DFT results

At the DFT-HSE06 level, GeSi3 (space group P3m1, #156) (+1.2% equibiaxial strain in (0001)) shows a theoretical E_gap of 0.95 eV. According to r2SCAN+rVV10, rock-salt magnesium selenide has a theoretical E_gap of 2.44 eV. Experimentally, MgSe (zinc blende, F-43m) has a band gap of 4.05 eV (300 K). At the HSE06+D3(BJ) level, palladium(IV) oxide (space group P6_3mc, #186) (+0.5% equibiaxial strain in (0001)) shows a theoretical E_gap of 2.51 eV. At the evGW0@PBEsol level, wurtzite indium(III) phosphide (space group P6_3mc, #186) shows a theoretical E_gap of 1.24 eV. When InP (P63mc) is measured, the band gap is 1.42 eV (nanostructure, 300 K, photoluminescence). At the DFT-HSE06 level, Bi3SbIn4O12 (space group Pm, #6) shows a theoretical E_gap of 3.34 eV. According to DFT-r2SCAN, the La-Y-Bi compound La3YBi4 (space group Cmmm, #65) (+4.5% [100]/[001] shear strain) has a theoretical E_gap of 0.00 eV. According to DFT-r2SCAN, wurtzite ZnO (space group P63mc) (+1.5% shear strain between [1-100] and [11-20]) has a theoretical E_gap of 1.22 eV. Experiment gives unstrained ZnO (wurtzite, P63mc) a band gap of 3.35 eV (300 K, direct). According to DFT-HSE06, the indium aluminum arsenide InAl3As4 (space group P3m1, #156) has a theoretical E_gap of 1.80 eV. At the DFT-r2SCAN level, Sn3GeO8 (space group P-4m2, #115) (+1% equibiaxial strain in (110)) shows a theoretical E_gap of 1.61 eV. At the HSEsol level, rock-salt silver(I) chloride shows a theoretical E_gap of 2.20 eV. Experiment gives it a band gap of 3.2 eV (298 K). According to Hartree-Fock+SOC, ZnLuPO (space group R-3m, #166) (lattice fixed to that of LaZnPO) has a theoretical E_gap of 7.01 eV. According to DFT-HSE06, the Nb-Mo compound Nb3Mo5 (space group Amm2, #38) has a theoretical E_gap of 0.00 eV. At the r2SCANh level, the scandium gold sulfide ScAuS2 (space group R-3m, #166) shows a theoretical E_gap of 2.15 eV. According to HISS, Mg2CdSTe2 (space group C222, #21) has a theoretical E_gap of 1.82 eV. At the DFT-HSE06 level, SrPb2O2Br2 (space group C2/m) shows a theoretical E_gap of 3.38 eV. At the r2SCAN+rVV10 level, the Zr-Ni-Zn-Al compound Zr2Ni4ZnAl (space group P-3m1, #164) shows a theoretical E_gap of 0.00 eV.